DFT results

[DFT-r2SCAN] Hf₄Lu₂O₁₁ [C2/m, No. 12]: mean atomic volume = 11.8 Å3/atom
[DFT-r2SCAN] Bi₂Zn₃ [Ia3̄, No. 206], no spin: E_form = 0.18 eV atom⁻¹
[r2SCAN+rVV10] LiN3 [C2/m]: net magnetic moment μ = 0.00 Bohr magnetons per atom
[r2SCAN+rVV10] NaBaP [P-62m]: mean atomic volume = 28.0 Å3/atom; vs expt.: volume = 28.37 Å³/atom (diffraction)
[DFT-r2SCAN] F₆HfZn [R3̄, No. 148]: E_form = -3.51 eV atom⁻¹
[DFT-r2SCAN] AlEuPd₂ [Cmcm, No. 63]: maximum magnetic moment on an individual atom = 6.78 Bohr magnetons, net magnetization = 1.02 T, spin polarization ratio at the Fermi energy (absolute value) = 39 %, energy by which FM order is favored over the best competing order = 2 meV per magnetic atom
[r2SCAN+rVV10] BrGdO₄W [P1̄, No. 2]: E_form = -2.73 eV atom⁻¹
[r2SCAN+rVV10] Cs₂LiO₄V [Cmc2₁, No. 36]: net magnetic moment μ = 0.00 Bohr magnetons per atom
[G0W0@r2SCAN, before the exciton] vaterite-type BO₃Y [C2/c, No. 15]: calculated fundamental gap from G0W0 without electron–hole interaction = 8.30 eV
[an independent-particle absorption spectrum (r2SCAN, shifted to HSE06's gap)] NbO₄Rh [P1̄, No. 2], gap: HSE06, wavelength: 589, thickness: 500: calculated energy of the absorption threshold above the fundamental gap = 0.15 eV, spread of the absorption onset energy E_onset between polarisations = 0.11 eV, α at λ = 589 nm = 13.43 per μm, maximum theoretical power conversion efficiency (PCE) of a solar absorber layer 500 nm thick = 24.8 %, real part of the complex refractive index at 589 nm = 3.34, birefringence at 589 nm = 0.334
[r2SCAN+rVV10] Ag₃CuF₆ [P1̄, No. 2]: mean atomic volume = 13.0 Å3/atom
[r2SCAN+U] MnSiF6 [P312]: mean atomic volume = 11.3 Å3/atom
[DFT-r2SCAN] Ag₁₀MnO₂ [R3̄m, No. 166]: theoretical density = 9.48 g/cc, energy above the convex hull of competing phases = 25 meV atom⁻¹, cohesive energy (E_coh) = 3.33 eV atom⁻¹, DOS at E_F = 0.30 per eV per atom
[DFT-r2SCAN] CuRbSe₃Zr [Cmcm, No. 63]: theoretical density = 5.17 g/cc, energy above the convex hull of competing phases = -73 meV atom⁻¹, cohesive energy (E_coh) = 4.32 eV atom⁻¹
[DFT-HSE06] chalcopyrite P₂SiZn: calculated minimum direct band gap = 2.00 eV, theoretical density = 3.38 g/cc, energy above the convex hull of competing phases = -145 meV atom⁻¹; vs expt.: smallest direct gap = 2.96 eV (298 K), density = 3.39 g/cm³ (X-ray)
[r2SCAN+U] CsWCl5 [P4/m]: calculated bandgap = 1.97 eV
[DFT-PBE] Na2Nb3B10 [R-3m]: E_form = -0.36 eV atom⁻¹
[AFQMC on cohesion (against r2SCAN)] CsCuH₂ [Fd3̄m, No. 227]: ΔE_coh (AFQMC − DFT) = -0.04 eV atom⁻¹
[DFT-PBE] As₂Ga₂Sr [R3̄m, No. 166]: mean atomic volume = 25.2 Å3/atom
[r2SCAN+U] CoCsKO₃ [P2₁/m, No. 11]: E_form = -1.39 eV atom⁻¹
[DFT-HSE06] LaNO₂Th [P3m1, No. 156]: net magnetic moment μ = 0.00 Bohr magnetons per atom
[vdW-DF-cx] Si2O3ClF [P3]: exfoliation energy (E_exf) = 8.1 meV Å⁻²
[DFT-r2SCAN] CuO₃Ta [R3̄c, No. 167]: E_form = -2.24 eV atom⁻¹
[DFT-r2SCAN] CuKS₄Sc₂ [Cmcm, No. 63]: theoretical density = 3.29 g/cc, cohesive energy (E_coh) = 4.84 eV atom⁻¹